{"formula": "KPF6", "sg": "R-3", "xc": "DFT-r2SCAN", "length of lattice vector a [Å]": 7.148, "c-axis length [Å]": 7.026, "mass density [g cm⁻³]": 2.949, "average nearest-neighbor distance [Å]": 1.772, "shortest interatomic distance [Å]": 1.618, "observed": "KPF6 (phase not stated): density 2.55 g/cm³ (298 K)"}
{"formula": "L10 MnPd", "xc": "DFT-r2SCAN", "length of lattice vector a [Å]": 2.900, "c-axis length [Å]": 3.539, "observed": "a = 2.877, c = 3.585 Å (diffraction)"}
{"formula": "CoNiAl", "sg": "I41md", "case": "Ge replacing Al (Ge_Al) (next to 2 Al, 6 Co and 4 Ni), x_Ge = 12.5%", "xc": "DFT-r2SCAN", "length of lattice vector a [Å]": 3.521, "c-axis length [Å]": 22.37, "mean distance between the dopant and its 12 nearest neighbours [Å]": 2.556, "ΔV_atom/V_atom [%]": 0.159}
{"formula": "Co3Si", "sg": "P63/mmc", "case": "Mg replacing Si (Mg_Si), substituted fraction x = 1/6", "xc": "DFT-r2SCAN", "length of lattice vector a [Å]": 4.937, "c-axis length [Å]": 4.100, "mean distance between the dopant and its 12 nearest neighbours [Å]": 2.542, "ΔV_atom/V_atom [%]": 6.793}
{"formula": "Hf3PtS8", "sg": "C2/m", "case": "As replacing S (As_S) (site 3 of 4), substituted fraction x = 1/24", "xc": "r²SCAN+D3(BJ)", "length of lattice vector a [Å]": 13.31, "lattice constant b [Å]": 3.622, "c-axis length [Å]": 12.21, "mean distance between the dopant and its 3 nearest neighbours [Å]": 2.629, "ΔV_atom/V_atom [%]": -0.039}
{"formula": "Ba2BiNbO6", "sg": "I4/m", "xc": "DFT-r2SCAN", "length of lattice vector a [Å]": 6.028, "c-axis length [Å]": 8.674}
{"formula": "Pt2AgGa", "sg": "P4/mmm", "case": "Al replacing Ga (Al_Ga), substituted fraction x = 1/8", "xc": "DFT-r2SCAN", "length of lattice vector a [Å]": 2.894, "c-axis length [Å]": 7.340, "mean distance between the dopant and its 12 nearest neighbours [Å]": 2.689, "ΔV_atom/V_atom [%]": -0.164}
{"formula": "Ba2MnO3", "sg": "C2/c", "case": "Rb replacing Ba (Rb_Ba) (site 2 of 2), substituted fraction x = 1/8", "xc": "DFT-r2SCAN", "remark": "not the ground state", "length of lattice vector a [Å]": 5.780, "lattice constant b [Å]": 11.57, "c-axis length [Å]": 12.82, "mean distance between the dopant and its 6 nearest neighbours [Å]": 2.923, "ΔV_atom/V_atom [%]": -0.351}
{"formula": "IrCo", "case": "(010) surface slab, thickness ≈ 8 Å, indexed as {0001} in the underlying hexagonal cell", "xc": "DFT-PBEsol", "length of lattice vector a [Å]": 4.529, "lattice constant b [Å]": 5.157, "average nearest-neighbor distance [Å]": 2.531, "thickness between the outermost atoms [Å]": 6.213}
{"formula": "YMn2O6", "sg": "P-31m", "case": "Zn substituting for Mn, 1 in 6", "xc": "DFT-r2SCAN", "length of lattice vector a [Å]": 4.928, "c-axis length [Å]": 4.834, "mean distance between the dopant and its 6 nearest neighbours [Å]": 1.990, "ΔV_atom/V_atom [%]": 1.112}
{"formula": "Hf2Ta3Si4", "sg": "P21/c", "xc": "DFT-r2SCAN", "length of lattice vector a [Å]": 6.823, "lattice constant b [Å]": 6.817, "c-axis length [Å]": 6.663}
{"formula": "UCuO4", "sg": "P21/c", "xc": "DFT-r2SCAN", "length of lattice vector a [Å]": 5.440, "lattice constant b [Å]": 4.982, "c-axis length [Å]": 6.228, "mass density [g cm⁻³]": 7.767, "average nearest-neighbor distance [Å]": 1.921, "lattice parameter β (conventional cell) [degrees]": 112.2}
{"formula": "CaY2Te3", "case": "(010) surface slab, thickness t ≈ 9 Å", "xc": "DFT-PBEsol", "length of lattice vector a [Å]": 4.321, "lattice constant b [Å]": 13.06, "average nearest-neighbor distance [Å]": 2.982, "thickness between the outermost atoms [Å]": 6.582}
{"formula": "Na2MgCl2Br2", "sg": "Cmmm", "xc": "DFT-HSE06", "length of lattice vector a [Å]": 7.960, "lattice constant b [Å]": 11.80, "c-axis length [Å]": 3.906, "mass density [g cm⁻³]": 2.725, "average nearest-neighbor distance [Å]": 2.655, "Mg–neighbour distance averaged over the 6 closest atoms [Å]": 2.636}
{"formula": "Sc2CoGa", "sg": "Fm-3m", "xc": "DFT-PBEsol", "remark": "not the ground state", "length of lattice vector a [Å]": 6.398, "mass density [g cm⁻³]": 5.542, "average nearest-neighbor distance [Å]": 2.771, "shortest interatomic distance [Å]": 2.771}
{"formula": "face-centered cubic Pd", "case": "substitutional Pt (Pt_Pd), substituted fraction x = 1/27", "xc": "DFT-r2SCAN", "length of lattice vector a [Å]": 3.912, "mean distance between the dopant and its 12 nearest neighbours [Å]": 2.767, "ΔV_atom/V_atom [%]": 0.046}